Simulation summary

compound & space group & case & method & remark & result & experiment \\
\hline
Al8Te4Se3S & P3m1 & - & PBE+D3(BJ) & - & calculated band gap 0.86 eV & - \\
CuIr & P6̄m2 & - & DFT (PBE) & - & calculated band gap 0.00 eV & - \\
SnHgS₂ & P4/mmm & - & LAK & - & density of states within about 0.2 eV of the Fermi level 0.202 states/eV per atom; mean Fermi velocity 8.951 10⁵ m/s & - \\
lead zirconate titanate 50/50 (Pb₂ZrTiO₆) & P4/mmm & - & r2SCAN meta-GGA & - & density 8.066 g/cm³; mean distance to the nearest neighbour 2.149 Å; lattice constant a 4.072 Å; lattice constant c 8.062 Å; mean distance from the Pb site to its 12 nearest neighbours 2.871 Å & - \\
Ga₂PSb & P4̄m2 & - & PET-MAD-S 1.6+D3(BJ) (machine-learned potential) & - & volume 23.9 Å³ per atom & - \\
Cd₂ZnMgO₄ & Cmc2₁ & (010)-plane biaxial strain: -3.6%, cell clamped out of plane & r2SCAN meta-GGA & doubtful & energy relative to the unstrained cell 30.87 meV/atom & - \\
Nb₂S₅ & C2/m & - & DFT (PBE) & - & volume 31.0 Å³ per atom & - \\
Mg2GeZn2O5 & R3m & on the lattice of Mg2CdZn2O5 & DFT (PBE) & - & mean electron mass 0.28 electron masses & - \\
rutile (titanium(IV) oxide) & - & - & HSE06 hybrid DFT & - & calculated smallest direct gap 3.383 eV & smallest direct gap 3.2 eV (rutile) \\
KNbSe3 & R3m & - & DFT (PBEsol) & without LO-TO splitting & top optical phonon 257 cm⁻¹ & - \\
manganous sulfide (MnS) & R3̄m & - & r2SCAN meta-GGA & - & calculated band gap 1.42 eV & - \\
Ti₂YLaO₆ & P4/mmm & at p = 6 GPa & DFT (PBEsol) & - & calculated band gap 0.00 eV & - \\
Ga₂In₆Se₅S₃ & Pm & (001)-plane biaxial strain: -2.4%, cell clamped out of plane & PBE+D3(BJ) & - & mean electron mass 0.13 electron masses & - \\
zinc-blende ZnO & - & - & PBEsol+D3(BJ) & - & volume 11.6 Å³ per atom & ZnO (P63mc): volume 11.90 Å³/atom (298 K, diffraction) \\
Pd₂TaHfSi₄ & Pm & (100) biaxial strain, ε = +2% & TPSS & - & density of states within about 0.2 eV of the Fermi level 0.307 states/eV per atom & - \\
Ag₁₃Mg₃ & P4mm & - & PET-OMAD-S (machine-learned potential) & - & elastic constant C44 51.62 GPa; Poisson's ratio (Hill average) 0.321; longitudinal speed of sound in a polycrystal 4.006 km/s; transverse speed of sound in a polycrystal 2.057 km/s; elastic Debye temperature 267.6 K & - \\